DFT results

Crystal & Space group & experiment & Functional & Mean atomic volume [Å^3/atom] \\
\hline
orthorhombic Nb2 S7 Sb2 & Imm2, no. 44 & - & r2SCAN+rVV10 & 25 \\
orthorhombic Cu1 Li1 O4 Sb1 & Imma, no. 74 & - & r2SCAN+U & 11 \\
monoclinic Cs2 Hg1 Se4 Zn2 & C2/m, no. 12 & - & r2SCAN+rVV10 & 29 \\
Ba2CaO2Cl2 & I4/mmm & - & r²SCAN & 23 \\
ScTiAl2 & P4/mmm & - & r²SCAN & 18 \\
rhombohedral Ce1 K4 La3 Te8 & R-3m, no. 166 & - & r2SCAN+rVV10 & 38 \\
K3GdCl6 & P21/c & - & r2SCAN+rVV10 & 30 \\
trigonal Co1 O6 Pt1 Sb1 & P-31c, no. 163 & - & r2SCAN+U & 11 \\
Sr3Rh4Bi4 & I-43m & - & r2SCAN+rVV10 & 26 \\
V5Se2S2 & C2/m & - & r²SCAN & 17 \\
triclinic C$_{14}$H$_{14}$FNO$_2$ & P-1, no. 2 & - & r2SCAN+rVV10 & 9 \\
tetragonal Ga1 Mg4 Sn3 & P4/mmm, no. 123 & - & r²SCAN & 22 \\
orthorhombic As2 Co1 Mg2 Ni1 & Ibam, no. 72 & - & r²SCAN & 15 \\
monoclinic SrAs$_3$ (strontium triarsenide) & C2/m, no. 12 & - & r2SCAN+rVV10 & 25 \\
Mg2Rh5SiP2 & P4/mbm & - & r²SCAN & 14 \\
tetragonal Br5 Cs1 Mn1 Rb2 & I4/mcm, no. 140 & - & r2SCAN+U+rVV10 & 36 \\
tetragonal Al1 Br5 K2 & I4mm, no. 107 & - & r2SCAN+rVV10 & 33 \\
monoclinic Ta1 Ti1 & P2$_1$/m, no. 11 & - & r²SCAN & 18 \\
Co2ScSbO6 & R3 & - & r2SCAN+U & 11 \\
tetragonal Ag2 Pd1 Y3 & P4/mmm, no. 123 & - & r²SCAN & 23 \\
RbMgScO3 & Cmcm & - & r²SCAN & 14 \\
tetragonal Au1 Ir3 Sn4 Sr2 & P-4m2, no. 115 & - & r²SCAN & 23 \\
LaPd2Al3 & P6/mmm & volume 18.51 Å³/atom (diffraction) & r²SCAN & 19 \\
monoclinic Pd4 Sn4 Sr3 & C2/m, no. 12 & - & r²SCAN & 26 \\
monoclinic ordered SrAg$_3$Ga$_{0.5}$Al$_{0.5}$ & C2/m, no. 12 & - & r²SCAN & 24 \\
CoSnSe3 & P21/m & - & r2SCAN+rVV10 & 22 \\
monoclinic Bi3 La8 Sn3 & C2, no. 5 & - & r2SCAN+rVV10 & 34 \\
hexagonal Ge1 Pd1 Pt1 & P-62m, no. 189 & - & r²SCAN & 15 \\
tetragonal B2 Cr1 Mn5 W2 & P4/mbm, no. 127 & - & r²SCAN & 11 \\
triclinic C$_{14}$H$_{16}$N$_2$OPd & P-1, no. 2 & - & r2SCAN+rVV10 & 9 \\
La5CuAg4 & P4/mmm & - & r²SCAN & 27 \\
triclinic Ba1 Se16 Ti12 & P-1, no. 2 & - & r²SCAN & 21 \\